Simulation summary

With HSE06, we obtain for Cd substituting for In (next to 1 P and 3 Sb) in In3Ga3PSb5 (Cm) (1 in 9) an energy of substitution of 0.67 eV. With AM05, we obtain for an Ag dopant on a Li site in LiPd2 (Fd-3m, #227) (substituted fraction x = 1/8) a density of electronic states g(E) within roughly 0.4 eV on either side of the Fermi level of 0.479 states/eV per atom. With r2SCAN+D3(BJ), we obtain for a (1 0 1) slab of CaCu4Zn4 (I4/m, #87) (7.6 Å thick) a WF of 4.06 eV. Calculations on a Co dopant on a Nb site in WC-type niobium(III) nitride (substituted fraction x = 1/18) with r2SCAN yield a lattice parameter along the a axis of 2.946 Å, a c of 2.866 Å, a ⟨d⟩ from the doped site to its 6 NNs of 2.297 Å and a change in cell volume per atom of -0.832 %. Calculations on a Ti dopant on a Cr site in Ta2Cr (I4/mmm, #139) (substituted fraction x = 1/9) with PBEsol yield a density of electronic states g(E) within roughly 0.4 eV on either side of the Fermi level of 1.131 states/eV per atom. With r2SCAN, we obtain for a (10-10) slab of Sc2SiTe (R-3m, #166) (5.7 Å thick) a WF of 3.33 eV. With r2SCAN, we obtain for a neutral vacancy on the Cl sublattice in Rb2PdF3Cl (Amm2, #38) (28-atom supercell, elemental reference states) a ΔE_f of 2.62 eV. Calculations on B5P2AsSb2 (P1, #1) with r2SCAN yield a transverse elastic wave velocity in the polycrystal of 5.036 km s⁻¹ and a Θ_D (elastic) of 676.8 K. With PBEsol, we obtain for a (11-20) slab of SrCuSb (P63/mmc, #194) (4.5 Å thick) a VBM depth below vacuum of 3.89 eV. Calculations on ordered Mg0.4Cd0.6S0.6Se0.4 (Imm2, #44) with HSE06 yield a calculated direct band gap of 2.326 eV. With PBEsol, we obtain for Al3N2As (Cmc21, #36) an ε_∞ (isotropic average) of 7.788 and a long-wavelength index of refraction (isotropic average) of 2.791. With BEEF-vdW, we obtain for a sheet of Mo2ReSSe5 (Cm) (2 layers) a density of electronic states g(E) within roughly 0.2 eV on either side of the Fermi level of 0.594 states/eV per atom. Calculations on a Cd dopant on an In site (8-fold site) in La3YIn4 (P4/mmm, #123) (substituted fraction x = 1/16) with r2SCAN yield a lattice parameter along the a axis of 3.882 Å, a c of 15.81 Å, a ⟨d⟩ from the doped site to its 8 NNs of 3.418 Å and a change in cell volume per atom of -0.139 %. With PET-MAD-S 1.6 (machine-learned potential), we obtain for Pd7Ag6 (R-3m, #166) an enthalpy of formation of 0.03 eV atom⁻¹. With PBEsol, we obtain for ordered Ba0.5Sr0.5Mg6Zn4 (P-6m2, #187) (remark: doubtful) a density of electronic states g(E) within roughly 0.4 eV on either side of the Fermi level of 0.381 states/eV per atom. Calculations on disodium disulfide (I4/mmm, #139) with PBEsol yield a V/N of 28.4 Å^3/atom. As measured, NaS (R-3m) has a volume of 26.23 Å³/atom (diffraction). Calculations on a Cu dopant on a Zn site in Cd2ZnSSe2 (Cmc21, #36) (substituted fraction x = 1/6) with r2SCAN+D3(BJ) yield a net spin magnetisation per cell of 1 μB and a largest on-site spin moment of 0.340 μB. With MACE-MPA-0 (machine-learned potential), we obtain for Mn7CrCo (Fmm2) a V/N of 11.2 Å^3/atom. Calculations on a (1 1 0) slab of ordered Zr0.8Ti0.2In (P4/mmm, #123) (8.7 Å thick) with r2SCAN yield a WF of 3.93 eV. Calculations on a (1 1 0) slab of RhPt5 (P4/mmm, #123) (3.9 Å thick) with r2SCAN yield a WF of 5.73 eV. With optB88-vdW, we obtain for the (101) surface of Fe5Ir (P4/mmm) (8.0 Å film) a density of electronic states g(E) within roughly 0.2 eV on either side of the Fermi level of 1.061 states/eV per atom, a spin polarization near the Fermi level of -16.42 % and a largest on-site spin moment of 3.117 μB. With SevenNet-0 (machine-learned potential), we obtain for a (0 0 1) slab of Pt5Ni7 (C2/m, #12) (11.0 Å thick) a surface formation energy of 2.15 J/m². Calculations on LaYAu2Ge2 (Imm2, #44) with r2SCAN yield an enthalpy of formation of -0.93 eV atom⁻¹. Calculations on ordered Cd0.25Zn0.75S0.75Te0.25 (Cm, #8) with PBEsol yield a V/N of 22.5 Å^3/atom.